Calculated properties

C₂I₄O₂Pt₂ (C2/c, #15), pressure: 6 GPa by HSE06+D3 -> theoretical band gap 2.12 eV
Sr3PbSn2O9 (P-3m1), at 16 GPa by HSE -> relative volume change -8.114 %
ordered CaNbSn₀.₅Ge₀.₅ (Cmcm, #63) by r²SCAN -> density of states within about 0.4 eV of the Fermi energy 0.610 states/eV per atom
TiSe₅ (Cmcm, #63), biaxially strained by +2.4% in the (010) plane by PET-MAD-S 1.6+D3(BJ) (machine-learned potential) -> strain energy Es 9.416 meV per atom, mean in-plane normal stress in the tension-positive convention 2.528 GPa
BaLa₂Ir (R3̄m, #166), biaxially strained by +0.5% in the (0001) plane by vdW-DF-cx (remark: doubtful) -> ⟨vF⟩ 2.999 10⁵ m/s
VMo₂Si₃C₆ (P3m1, #156) by HSE (remark: doubtful: it includes the strain energy of another functional's geometry) -> enthalpy of formation 0.19 eV/atom
BaMoO4 (I41/a), at 16 GPa by r²SCAN -> Hill shear modulus 20.32 GPa, VRH Young's modulus 57.86 GPa, elastic stiffness coefficient c11 170.7 GPa, elastic stiffness coefficient c12 150.4 GPa, elastic stiffness coefficient c13 101.1 GPa
Zr₂PtNi (Amm2, #38) by r²SCAN -> ρ 10.07 g/cm3, ⟨dNN⟩ 2.721 Å, a 4.158 Å, unit cell dimension b 3.394 Å, cell length c 10.19 Å, average of the 9 shortest interatomic distances from the Pt site 2.776 Å
inverse Heusler Mn₂CoAl by GGA-PBEsol (remark: doubtful) -> net spin moment 0.50 μ_B/atom; vs observed: saturation moment per atom 0.5 μB (polycrystal, 5 K, SQUID magnetometry)
NaAlCr2O8 (C2/m) by GGA-PBEsol (remark: doubtful) -> harmonic average of the effective mass of holes over crystal directions 1.937 m_e
Ga4N2PAs (Pmm2) by r2SCAN+D3(BJ) (remark: doubtful: two programs disagree under rev-vdW-DF2) -> unit cell dimension b 7.313 Å
L12 TiAl₃, biaxially strained by -1.5% in the (001) plane by r²SCAN -> reflectance R at λ = 589 nm 48.56 %, index of refraction at 589 nm 3.373, absorption index k at 589 nm 2.666, index of refraction at 193 nm 1.291, absorption index k at 193 nm 3.348